Simulation summary

Crystal; Symmetry; System; Functional; Remark; Result; experiment
orthorhombic ordered Zr0.25Ti0.75O2; C222; -3% strain applied along the [001] axis; GGA-PBEsol; -; "E_strain 5.120 meV/atom; longitudinal stress in uniaxial tension (+) or compression (−) -4.335 GPa"; -
xenotime YPO4; I41/amd; -; GGA-PBE; -; computed band gap Eg 5.89 eV; band gap 8.1 eV
Co3PdB2; Fmm2; spins ferromagnetic; RPBE; doubtful: it includes the strain energy of another functional's geometry; E_form -0.04 eV/atom; -
Sc2Ge2Te5; P-3m1; -; GW (G0W0@PBE); -; computed minimum vertical band gap 1.003 eV; -
Mn2Ir4HgGe; R-3m; -; r²SCAN; -; "electronic DOS in a window of about ±0.2 eV centered on the Fermi energy 0.495 states/eV per atom; spin polarization P close to the Fermi level 71.88 %; largest atomic spin magnetic moment 3.738 μ_B"; -
ordered Hf0.5Zr0.5S2; -; nanosheet, lattice parameters set to HfTiS4 values; GGA-PBE; -; ionization energy 6.17 eV; -
CsCl-type CsAu; -; -; GGA-PBE; without LO-TO splitting; top zone-centre optical mode 47 cm-1; -
CrTiNbN3; P-3m1; +3.6% uniaxial strain along [0001]; rSCAN; -; "electronic DOS in a window of about ±0.4 eV centered on the Fermi energy 0.405 states/eV per atom; spin polarization P close to the Fermi level 4.55 %; largest atomic spin magnetic moment 2.614 μ_B"; -
rhombohedral Sb2Al3As5; R3m; -; rSCAN; doubtful: it includes the strain energy of another functional's geometry; E_form -0.23 eV/atom; -
orthorhombic ordered Sn0.5Si0.5O2; Cmmm; ε_biax = -1% in the (001) plane; HSE06@PBE; -; computed band gap Eg 4.22 eV; -
B1 KF; -; -2% strain applied along the [001] axis; GGA-PBEsol; -; volume 18.5 Å³ per atom; unstrained KF (Fm-3m): volume 19.11 Å³/atom (diffraction)
SrTiO3; P4mm; -; PBE+rVV10L; -; computed minimum vertical band gap 2.270 eV; SrTiO3 (cubic perovskite, Pm-3m): smallest direct gap 3.75 eV
trigonal MoVS3Se; P3m1; ε_biax = -1.2% in the (0001) plane; PBE+D3(BJ); -; volume 17.1 Å³ per atom; -
rhombohedral ordered Ge0.4Si0.6; R-3m; -; GGA-PBEsol; -; "a-axis length 3.902 Å; unit-cell parameter c 47.77 Å; ρ_calc 3.629 g/cm^3; mean distance to the closest neighbouring atom 2.380 Å"; -
CuIn2Al3O8; Cm; -1.6% biaxial strain in the (001) plane; GGA-PBE; -; "E_strain 4.531 meV/atom; average in-plane normal stress (+ tensile, − compressive) -3.876 GPa"; -
tetragonal Pb2AlNbO6; P4/mmm; -; LAK; -; electron band mass 0.46 m0; -